Calculated properties

[PET-OMat-S (machine-learned potential)] BiVAl₂O₆ (R3, #146): C44 = 64.40 GPa, Poisson's ratio (Hill) = 0.300, vL (polycrystal) = 6.432 km s⁻¹, vt (polycrystal) = 3.437 km s⁻¹, Debye temperature from elastic constants = 519.8 K
[DFT-r2SCAN] SrFe₂ZrO₆ (R32, #155): N(E) within ~0.2 eV of EF = 0.385 states/eV per atom, spin polarization P close to the Fermi level = -26.65 %, max. atomic spin moment ms = 3.860 μ_B
[HSE06@PBE] cesium sodium lanthanum chloride (Cs₂NaLaCl₆) (P4/mmm, #123), at 4 GPa: theoretical band gap = 5.28 eV
[DFT-PBE] ordered Cd₀.₄Zn₀.₆S₀.₈Se₀.₂ (R3m, #160), -1.2% biaxial strain in the (0001) plane: harmonic average of the effective mass of holes over crystal directions = 0.350 m₀, strain energy per atom = 2.288 meV atom⁻¹, average in-plane stress (tensile positive) = -1.330 GPa
[DFT-PBE] RhPtCu6 (P-6m2), -2% biaxial strain in the (10-10) plane: mean atomic volume = 12.7 Å^3/atom
[SevenNet-l3i5 (machine-learned potential)] CaAl2S4, sheet: average in-plane Young's modulus Y2D = 89.43 N/m
[DFT-HSE06] wurtzite indium arsenide (P6₃mc, #186): theoretical minimum vertical band gap = 0.287 eV; vs experiment: InAs (wurtzite, P63mc): band gap = 0.44 eV (nanostructure, 300 K, polarized photocurrent spectroscopy)
[rVV10] ordered Sn₀.₅Ge₀.₅Bi₂Te₄ (C2/m, #12): enthalpy of formation = -0.22 eV per atom
[WC] ordered Ge₀.₃₇₅Si₀.₆₂₅ (Amm2, #38) (remark: doubtful: the gap is so narrow that the bands may be inverted): harmonic average of the effective mass of holes over crystal directions = 0.161 m₀
[DFT-HSE06] ordered CdS₀.₅Te₀.₅ (Cm, #8): theoretical band gap = 1.02 eV
[PBE+D3(BJ)] Pt₃S₂Se₄ (P3m1, #156): theoretical band gap = 0.00 eV
[DFT (LDA)] ordered Al₀.₅Ga₁.₅NP (P3m1, #156), +2.4% biaxial strain in the (0001) plane (remark: doubtful: it includes the strain energy of another functional's geometry): strain energy per atom = 20.17 meV atom⁻¹